How well do first-principles methods describe Nb2P (Pmma)?

Volume. Calculations give 15.97 Å³/atom with DFT-r2SCAN. Experiment gives 15.89 Å³/atom (diffraction).